First-principles data

1. Bi1 In2 Sb1 (R3m): DFT-PBE lattice constant a 4.769 Å, lattice parameter c 23.37 Å, theoretical density 6.064 g/cc, average distance from each atom to its closest neighbor 2.901 Å, shortest interatomic contact 2.882 Å
2. As2 Cd2 Eu1 (P-3m1), point defect Ba_Eu, 1 of 6 replaced: DFT-PBEsol substitution energy 0.1 eV
3. Fe1 Mn1 Ni1 (P3m1): MEAM (force field) (remark: without LO-TO splitting) top zone-centre optical mode 232 cm⁻¹
4. h-MgO (P63/mmc), (0001) surface, 12.7 Å film: DFT-PBE ionisation energy 5.5 eV; vs measured: MgO (Fm-3m): ionisation energy 6.7 eV (MIES)
5. zinc-blende BP (F-43m), (1 1 0)-oriented surface, film thickness 8.0 Å: DFT-HSE06 electron affinity χ 4.8 eV
6. ordered W₀.₇₅Mo₀.₂₅Si₂ (Pmmm), point defect V_W[0] (site 2 of 2), 24-atom supercell, referenced to the pure elements: DFT-PBEsol (remark: doubtful: it includes the strain energy of another functional's geometry) defect formation enthalpy ΔHf 3.5 eV
7. Mo2 Se8 W1 Zr1 (Pmm2): DFT-PBE D(E) averaged from about 0.4 eV below to about 0.4 eV above EF 0.339 states/eV per atom
8. rock-salt ScN: PW91 atomic volume 11 Å^3/atom; vs measured: volume 11.39 Å³/atom (diffraction)
9. Nb1 S2 Sc1 Se2 (C2/m): PBE+D3(BJ) D(E) averaged from about 0.2 eV below to about 0.2 eV above EF 0.218 states/eV per atom
10. ordered In₀.₅Ga₀.₅P (R3m), point defect Ge_P (next to 1 Ga and 3 In), 25% Ge substitution: DFT-PBEsol (remark: doubtful) total spin moment ms of the cell 0.274 μ_B, largest on-site spin moment 0.076 μ_B
11. ordered Cd₀.₅Hg₀.₅S (Pmn2₁), (1 0 0)-oriented surface, film thickness 6.2 Å: HSE06@PBE electron affinity χ 4.0 eV
12. ordered Mg₀.₅Zn₀.₂₅Cd₀.₂₅Cl₂ (P-1): DFT (LDA) me* 0.37 m_0
13. Hf3 S1 Se5 (P3m1): PBE+D3(BJ) lattice constant a 3.704 Å, lattice parameter c 18.09 Å
14. B1 ZrN, point defect Sc_Zr, 1 of 16 replaced: DFT-PBE D(E) averaged from about 0.4 eV below to about 0.4 eV above EF 0.324 states/eV per atom
15. B1 LiCl: DFT-PBE me* 0.47 m_0
16. Co2 Nb1 (R-3m), (111) biaxial strain, ε∥ = +0.5%: DFT-PBE D(E) averaged from about 0.4 eV below to about 0.4 eV above EF 1.570 states/eV per atom
17. famatinite-type Cu₃SbSe₄, point defect Si_Sb, 1 of 4 replaced: DFT-PBEsol D(E) averaged from about 0.4 eV below to about 0.4 eV above EF 0.376 states/eV per atom
18. Ag1 Cu3 O2 (R-3m), (0001)-oriented surface, film thickness 6.1 Å: DFT-HSE06 theoretical minimum direct band gap 2.268 eV
19. C1 Ge6 Si1 (P3m1), (11-20)-oriented surface, film thickness 7.7 Å: DFT-PBE D(E) averaged from about 0.2 eV below to about 0.2 eV above EF 0.173 states/eV per atom
20. Ag1 Li1 S1 (Cmcm), (1 0 0)-oriented surface, film thickness 4.5 Å: PBE+D3 electron affinity χ 3.1 eV
21. ordered Ge₀.₅SiSn₀.₅C (Imm2), (1 0 0)-oriented surface, film thickness 6.2 Å: DFT-PBEsol E_vac − EF 4.7 eV
22. Au1 Li2 Mg3 (P-3m1): DFT-PBEsol atomic volume 18 Å^3/atom
23. O5 Ta1 V1 (P2₁/m), (0 1 0)-oriented surface, film thickness 9.3 Å: DFT-PBE ionisation energy 6.4 eV
24. Hf2 N8 Pb1 Si3 (Pm): DFT-PBE (remark: doubtful) mh* (harmonic average over directions) 1.295 m_0
25. Al2 As6 Ga3 In1 (P31m): SevenNet-l3i5+D3(BJ) (machine-learned potential) atomic volume 24 Å^3/atom
26. TiSn2Se6 (P-3m1), In substituting for Sn, 25% In: r2SCAN+D3(BJ) lattice constant a 3.734 Å, lattice parameter c 18.40 Å, average nearest-neighbor distance at the 6-coordinate dopant site 2.721 Å, lattice volume change on a per-atom basis -0.968 %
27. W2MoS3Se3, Cl substituting for S (site 2 of 3) in a sheet, 1 in 9: DFT-PBEsol total spin moment ms of the cell 1 μ_B, largest on-site spin moment 0.320 μ_B
28. SnGe3 (P3m1), neutral Sn-on-Ge antisite (site 5 of 6), 32-atom cell, Ge-rich: DFT (LDA) defect formation enthalpy ΔHf -0.3 eV
29. Co1 Fe2 Ni1 (P4/mmm): PET-OMat-S (machine-learned potential) (remark: doubtful: the cell is unstable against strain in DFT) elastic constant C11 167.5 GPa, elastic constant C12 190.1 GPa, elastic constant C13 134.5 GPa, elastic constant C33 232.1 GPa, elastic constant C44 98.40 GPa
30. chalcopyrite CuInS2 (I-42d), (110) surface, 7.8 Å film: DFT-PBEsol electron affinity χ 4.4 eV; vs measured: CuInS2 (chalcopyrite, I-42d): electron affinity 4.04 eV
31. 4H-Ag (P6₃/mmc), (0001)-oriented surface, film thickness 16.5 Å: PBE+rVV10L theoretical energy gap 0.0 eV; vs measured: bulk Ag (Fm-3m): band gap 0 eV (a metal, no gap)
32. ordered Cd₀.₅Zn₀.₅O (P3m1), (11-20)-oriented surface, film thickness 5.2 Å: DFT-PBE electron affinity χ 4.7 eV